DFT (r2SCAN) gives antifluorite Mg2Sn in Fm-3m (at 1 GPa) a volume of 25.2 Å³ per atom. Experimentally, Mg2Sn (Fm-3m) at ambient pressure has a volume of 25.80 Å³/atom (diffraction).
optB88-vdW gives BAlP2 in P-4m2 a volume of 16.1 Å³ per atom.
DFT (r2SCAN) predicts that Ag in Fm-3m (-1% biaxial strain in the (001) plane) has a volume of 17.2 Å³ per atom. In the lab, unstrained Ag (Fm-3m) shows a volume of 17.06 Å³/atom (diffraction).
DFT-PBEsol predicts that GaBP2 in P3m1 (at 3 GPa) has a volume of 15.2 Å³ per atom.
DFT-PBEsol predicts that D022 tantalum trialuminide (-3.6% biaxial strain in the (110) plane) has a volume of 14.7 Å³ per atom. As measured, unstrained TaAl3 (I4/mmm) has a volume of 15.75 Å³/atom (293 K, diffraction).
PET-OMAD-S (machine-learned potential) gives CaCu2Si2 in I4/mmm a volume of 15.7 Å³ per atom. When it is measured, the volume is 16.32 Å³/atom (diffraction).
DFT (LDA) predicts that shandite-type Ni3Sn2S2 has a volume of 15.3 Å³ per atom. Experiment gives it a volume of 16.25 Å³/atom (diffraction).
DFT-PBEsol gives IrCu in P4/mmm a volume of 12.9 Å³ per atom.